First-principles data

DFT-HSE06 run on YZnIn5 (P4/mmm) finished: E_form = -0.24 eV atom⁻¹
WC run on tetragonal BaCa2PAs (No. 99) (remark: doubtful: it includes the strain energy of another functional's geometry) finished: E_form = -1.02 eV atom⁻¹
DFT (LDA) run on TaPtAl (F-43m) finished: E_form = -0.66 eV atom⁻¹
r2SCAN+SOC run on tetragonal Ta2MoC2Si (No. 107) (remark: doubtful: it includes the strain energy of another functional's geometry) finished: E_form = -0.19 eV atom⁻¹
DFT-r2SCAN run on rhombohedral LuInB2O6 (No. 148) finished: E_form = -2.83 eV atom⁻¹
DFT-PBEsol run on monoclinic Fr2KIBr2 (No. 12) finished: E_form = -1.74 eV atom⁻¹
DFT (LDA) run on CaBiTe3 (C2/m) (remark: doubtful: it includes the strain energy of another functional's geometry) finished: E_form = -0.55 eV atom⁻¹
DFT-PBEsol run on monoclinic CsHgBrICl (No. 11) finished: E_form = -1.15 eV atom⁻¹
DFT-r2SCAN run on rhombohedral CdPb3S3Se (No. 160) finished: E_form = -0.68 eV atom⁻¹
SevenNet-l3i5 (machine-learned potential) run on tetragonal MgRh2CuB (No. 123) finished: E_form = -0.35 eV atom⁻¹
MACE-MPA-0 (machine-learned potential) run on tetragonal Zn4SnSb (No. 123) finished: E_form = 0.10 eV atom⁻¹
WC run on tetragonal BaCd2Ge2 (No. 139) finished: E_form = -0.40 eV atom⁻¹
DFT-r2SCAN run on LuIrF6 (R-3) finished: E_form = -2.91 eV atom⁻¹
mBEEF run on hexagonal TiCo5 (No. 189) (remark: doubtful) finished: E_form = -0.08 eV atom⁻¹
rMS-RPBEl run on rhombohedral Sr2Cu3Ge (No. 166) (remark: doubtful: it includes the strain energy of another functional's geometry) finished: E_form = -0.03 eV atom⁻¹
DFT-PBEsol run on orthorhombic Si6Sn2CGe3 (No. 42) finished: E_form = 0.26 eV atom⁻¹
DFT-PBEsol run on cubic Hf3MoN (No. 221) finished: E_form = -0.69 eV atom⁻¹
PBEsol+D3(BJ) run on monoclinic Ba2SrMg2P4 (No. 12) (remark: doubtful: it includes the strain energy of another functional's geometry) finished: E_form = -1.06 eV atom⁻¹
DFT (LDA) run on Ca3CdO4 (Pmmm) finished: E_form = -3.06 eV atom⁻¹
DFT-HSE06 run on orthorhombic CsCoS2 (No. 71) finished: E_form = -0.86 eV atom⁻¹
DFT-PBEsol run on cubic Ge5Sb3 (No. 221) finished: E_form = 0.16 eV atom⁻¹
TM run on cubic HfPt7 (No. 225) finished: E_form = -0.51 eV atom⁻¹
WC run on zinc-blende cadmium sulfide (No. 216) finished: E_form = -0.71 eV atom⁻¹ [measured: formation enthalpy = -147.6 kJ/mol (powder, 298 K, oxide melt drop solution calorimetry)]
r2SCAN+rVV10 run on BaSrCaWO6 (Cm) finished: E_form = -3.12 eV atom⁻¹
RPA@r2SCAN run on tetragonal Ti2W (No. 139) finished: E_form = 0.10 eV atom⁻¹
DFT-HSE06 run on cubic boron monosulfide (No. 225) (remark: doubtful: it includes the strain energy of another functional's geometry) finished: E_form = 0.91 eV atom⁻¹
MACE-MPA-0 (machine-learned potential) run on monoclinic ordered Sn0.5Si2.5Pb (No. 8) finished: E_form = 0.26 eV atom⁻¹
DFT-HSE06 run on hexagonal CaScB4 (No. 191) finished: E_form = -0.53 eV atom⁻¹
MACE-MPA-0 (machine-learned potential) run on tetragonal Ba3LaO4 (No. 139) finished: E_form = -2.68 eV atom⁻¹
rev-vdW-DF2 run on monoclinic AuNCO (No. 11) finished: E_form = -0.19 eV atom⁻¹
DFT-r2SCAN run on SnGeSi4 (P3m1) finished: E_form = 0.11 eV atom⁻¹
DFT-PBEsol run on monoclinic Hf2NiS4 (No. 8) finished: E_form = -1.43 eV atom⁻¹